crystal	space group	system	method	remark	magnetization M [Bohr magnetons per atom]	measured
CoAu7	I4/mmm, #139	-	vdW-DF2	not the ground state	0.20	-
K6Fe2O5	Cm, #8	uniaxially strained by +0.8% along [001]	DFT-r2SCAN	-	0.00	-
Mn3FeNi2	P4/mmm	-	vdW-DF-cx	-	1.94	-
nickelous oxide (NiO)	I4/mmm, #139	UUD spin structure	PBEsol+U+SOC	-	0.33	-
mercury chromite (HgCr2O4)	I41/amd, #141	(100) plane strained biaxially by -3%, remaining dimensions unchanged	DFT-HSE06	-	0.00	-
hexagonal iron monogermanide	P6/mmm, #191	uniaxially strained by -3% along [0001]	r2SCAN+SOC	-	1.08	unstrained FeGe (cubic B20, P213): saturation moment per atom = 0.5 μB
Sc5Co4Pb	P4/mmm, #123	-	BLYP+SOC	-	0.04	-
LiCe2OsO6	P21/c, #14	-	DFT-r2SCAN	-	0.10	-
Sn2MnTe2F2	P-4m2, #115	-	DFT-r2SCAN	-	0.00	-
InSnCrCl6	P3, #143	-	r2SCAN+rVV10	-	0.33	-
PtCuF4	Immm, #71	uniaxially strained by +1.5% along [100]	r2SCAN+D3(BJ)	-	0.11	-
CoNi5	C2/m, #12	(001) biaxial strain, ε = +1%	DFT-PBEsol	-	0.80	-
Mn2CoS2O4	Cm	-0.8% uniaxial strain along [010]	r2SCAN+rVV10	-	0.72	-
HfV3S5Te3	P3m1	-	SCAN+rVV10	-	0.31	-
PtNi6Cu	P4/mmm, #123	-	vdW-DF-cx	-	0.46	-
BaEr2NiO5	Immm	-	HSEsol	-	0.89	-